Simulation summary

| compound | symmetry | functional | result | experiment |
|---|---|---|---|---|
| tetragonal barium tungstate | - | HSE06+D3 | bulk modulus K 65 GPa | bulk modulus = 57 GPa |
| KAg2SbS4 | I-42m | r2SCANh | calculated minimum direct band gap 2.28 eV | - |
| rock-salt tantalum monocarbide | #225 | GGA-PBE | V/N 11.2 Å³/atom | volume = 11.04 Å³/atom (diffraction) |
| marcasite-type osmium diphosphide | - | MS2 | E_form -0.46 eV atom⁻¹ | formation enthalpy = -31.5 kcal/mol (298 K) |